DFT results

BaPtWO6 (P312) by DFT (LDA) => hole mass (harmonic mean over directions) 1.311 m_e, shear modulus (Hill average) 34.31 GPa, Young's modulus (Hill average) 92.86 GPa, elastic constant C11 190.8 GPa, elastic constant C12 118.9 GPa
rhombohedral Cd₃HgS₃Se (R3m, no. 160) by B3LYP => volume 27.7 Å³/atom
hexagonal CuLuO₂ (P6₃/mmc, no. 194) by r2SCAN+D3(BJ)-ATM => mean electron mass 0.68 m_e
monoclinic BaBi₁₀Sr (C2/m, no. 12), shear strain of +4.5% between the [010] and [100] directions by DFT-r2SCAN (remark: doubtful: it relaxed to a cell whose proportions differ from the given one's by over 8%; without LO-TO splitting) => top optical phonon 129 cm-1
tetragonal NbSnY (P4/nmm, no. 129) by OFR2 (remark: doubtful: it includes the strain energy of another functional's geometry) => energy of formation -0.51 eV/atom
LiTiZnGa (Pmmm) by PET-MAD-S 1.6 (machine-learned potential) (remark: without LO-TO splitting) => top optical phonon 367 cm-1
tetragonal CuGaSnTe₄ (I4̄, no. 82) by DFT-r2SCAN => calculated band gap 0.42 eV
cubic CdLaMgSc (F4̄3m, no. 216), +1% [100] uniaxial strain by SevenNet-0 (machine-learned potential) => volume 26.7 Å³/atom
orthorhombic P₅Ta₃ (Cmcm, no. 63) by DFT-r2SCAN (remark: without LO-TO splitting) => top optical phonon 417 cm-1
trigonal Al₂InN₆Sc₃ (P3̄m1, no. 164) by DFT-HSE06 => calculated band gap 2.32 eV
orthorhombic Al₂Ga₃N₃O₃ (Pmm2, no. 25) by MACE-MPA-0 (machine-learned potential) => volume 12.3 Å³/atom
cubic Au₃NbTe₄ (P4̄3m, no. 215), under biaxial strain of -3% in the (110) plane, other dimensions fixed by TM => energy relative to the unstrained cell 14.62 meV/atom, mean in-plane stress, positive in tension -2.752 GPa
orthorhombic As₂GeScSiZr (Pmm2, no. 25) by PET-MAD-S 1.6 (machine-learned potential) => highest zone-centre vibration of the computed cell 264.9 cm⁻¹, energy of mixing from ScZrGe2As2 and ScZrSi2As2 in the P4mm structure 3.689 meV/atom
orthorhombic AgBaLaS₃ (Cmcm, no. 63) by DFT-HSE06 => calculated band gap 2.70 eV
tetragonal tungsten(VI) oxide (P4/ncc, no. 130), +3% [110] uniaxial strain by DFT-HSE06 => calculated band gap 1.70 eV; vs observed: unstrained WO3 (γ, monoclinic I): band gap = 2.6 eV (298 K)
hexagonal Ga₃Ge₂Mg₃Pt (P6̄2m, no. 189) by DFT-r2SCAN => phonon-limited resistivity at 300 K 14.7 μΩ cm
B20 NiSi (P213), -2.4% uniaxial strain along [001] by DFT-HSE06 => calculated band gap 0.00 eV; vs observed: unstrained NiSi (Pnma): band gap = 0 eV (a metal, no gap)
rhombohedral AlAs₂In₃Sb₂ (R3m, no. 160), +1.2% (0001) biaxial strain by MACE-MPA-0 (machine-learned potential) => volume 31.6 Å³/atom
monoclinic I₆Si₂V (C2/m, no. 12) by PBEsol+SOC => net moment 0.33 μB/atom
trigonal Rh₃SbZn₂ (P3̄m1, no. 164), uniaxially strained by +3% along [112̄0], zero transverse strain by DFT-r2SCAN => density of states within about 0.2 eV of the Fermi level 0.542 states/eV per atom, energy relative to the unstrained cell 10.68 meV/atom, uniaxial stress, positive in tension 7.475 GPa
orthorhombic Cd₃Se₄Zn (Amm2, no. 38) by SevenNet-0 (machine-learned potential) => highest zone-centre vibration of the computed cell 193.9 cm⁻¹, energy of mixing from CdSe and ZnSe in the P42/mnm structure 9.508 meV/atom
cubic IrRhY₂ (Fm3̄m, no. 225) by vdW-DF-cx => calculated band gap 0.00 eV
tetragonal Al₃Ge₃Ni₄Ta₂ (I4/mmm, no. 139) by DFT-HSE06 => volume 13.4 Å³/atom
trigonal CsSe₂Y (P3̄m1, no. 164) by DFT-r2SCAN => lattice constant a 4.223 Å, lattice constant c 8.532 Å, density 4.785 g/cm³, mean distance to the nearest neighbour 3.084 Å